Cu2OSe [#115], (001) biaxial strain, ε = +0.8%; PET-OMat-S (machine-learned potential); volume: 15.5 Å³ per atom
ScLuO3 [P3m1]; r2SCAN; volume: 11.7 Å³ per atom
B2 NbRu; LDA; volume: 15.2 Å³ per atom [lab value: volume = 16.14 Å³/atom (diffraction)]
tsumoite (BiTe); PBE+D3(BJ); volume: 33.5 Å³ per atom [lab value: volume = 33.94 Å³/atom (diffraction)]
AuGa4 [Ccce]; PBE; volume: 19.3 Å³ per atom
In3BN4 [P3m1]; PBEsol; volume: 13.1 Å³ per atom
InNTi2 MAX phase; PBEsol; volume: 14.0 Å³ per atom
GeNi4Pt4Si7 [#6], (001) biaxial strain, ε = -1.2%; SevenNet-0 (machine-learned potential); volume: 13.9 Å³ per atom
Hf2O7Pb3 [#139]; PBEsol; volume: 14.7 Å³ per atom
HfO8TiZr2 [#38], P = 4 GPa; PBE; volume: 10.9 Å³ per atom
MgCd2Se3 [P3m1], P3m1 order with 33% unlike pairs; SevenNet-l3i5 (machine-learned potential); volume: 29.0 Å³ per atom
PbSi2 [#156]; PBE; volume: 26.3 Å³ per atom